formula; symmetry; theory; result; measured
SrV10O15; Cmce; r2SCAN; volume 10.4 Å³ per atom; volume 10.29 Å³/atom (diffraction)
monoclinic HgAu2SiTeS3; Cm, monoclinic; r2SCAN+rVV10; magnetic moment 0.00 μB per atom; -
β-K2SO4-type K2SeO4; -; r2SCAN+rVV10; bulk modulus 33 GPa; -
monoclinic Al2Se3; Cc, monoclinic; r2SCAN; "density 3.84 g/cm³; energy above competing phases -43 meV/atom; cohesive energy 3.97 eV/atom"; "density 3.91 g/cm³ (monoclinic); Al2Se3 (phase not stated): cohesive energy 3.93 eV per atom (heats of formation)"